Formula  Symmetry  observed  Method  Remark  Formation energy [eV/atom]
B2 TiRu  Pm-3m  formation enthalpy = -154 kJ/mol (calorimetry)  LDA  doubtful: it includes the strain energy of another functional's geometry  -0.8
ordered Hf3.5Zr0.5SiC2  Cm, no. 8  -  GGA-PBEsol  -  -0.9
ScMnGe  P4/nmm, no. 129  -  optB86b-vdW  doubtful: it includes the strain energy of another functional's geometry  -0.6
ordered Zn0.75Hg0.25S0.75Te0.125Se0.125  Imm2, no. 44  -  GGA-PBEsol  -  -0.6
La3Rh2PtSn3  P-62m, no. 189  -  GGA-PBEsol  -  -1.0
LaPtSiGe  Amm2, no. 38  -  PET-MAD-S 1.6 (machine-learned potential)  -  -1.0
PtPdNi2Si3Ge  Pm  -  MACE-MPA-0 (machine-learned potential)  -  -0.5
Hf4ZrRh  P4/mmm, no. 123  -  r²SCAN  -  -0.3
Pb2CdO2I2  C2/m, no. 12  -  r²SCAN  doubtful: it includes the strain energy of another functional's geometry  -1.2
Y2HfP3  I4/mmm  -  rev-vdW-DF2  doubtful: it includes the strain energy of another functional's geometry  -1.5
Sb4AsPTeS3  Cm, no. 8  -  LDA  doubtful: it includes the strain energy of another functional's geometry  -0.2
Hf5Te8  C2/m, no. 12  -  GGA-PBEsol  -  -0.8
ZrAsS  Immm, no. 71  -  GGA-PBEsol  -  -1.3
La6In2Al  P-62m, no. 189  -  mBEEF  doubtful: it includes the strain energy of another functional's geometry  -0.4
HfScNi2Al10  I4/mmm, no. 139  -  GGA-PBEsol  -  -0.5
SrSnS2  P21/m  -  HSE  doubtful: it includes the strain energy of another functional's geometry  -1.3
CoNi2Au6Ga6  R3  -  GGA-PBEsol  -  -0.1
CeYRh2P2  Pc, no. 7  -  SOGGA  doubtful: it includes the strain energy of another functional's geometry  -1.3
Cu3AgMo2Te8  F222, no. 22  -  SevenNet-0 (machine-learned potential)  doubtful: it includes the strain energy of another functional's geometry  -0.1
ordered Cd0.2Hg0.8Se  I-4, no. 82  -  PET-OMAD-S (machine-learned potential)  -  -0.3
In2GaAs2Sb  Pm, no. 6  -  r²SCAN  -  -0.3
K2MnI3Cl3  Fmm2, no. 42  -  r²SCAN  -  -1.4
Zr2GaSe3S  C2/m, no. 12  -  r²SCAN  doubtful: it includes the strain energy of another functional's geometry  -1.3
Ru2CoAg  P3m1  -  r²SCAN  -  0.3